Simulation summary

Task: estimate the r2SCAN+rVV10 result for Ga3AlO6 (Pna2_1).
Answer: atomic volume 9.8 Å3/atom

Q: What does DFT (r2SCAN) give for RbBO2 (R-3c)?
A: The B_0 is 33 GPa.

Task: estimate the hybrid DFT (HSE06) result for Hg2GeTe4 (I-4).
Answer: calculated bandgap energy 0.79 eV
Experiment gives it a band gap of 0.4 eV (polycrystal, Goldsmid-Sharp estimate from the measured Seebeck maximum).

Task: estimate the HSE06+D3 result for neutral V_Se in AlGeSe3 (R-3).
Answer: vacancy-induced change in total magnetic moment 0.00 Bohr magnetons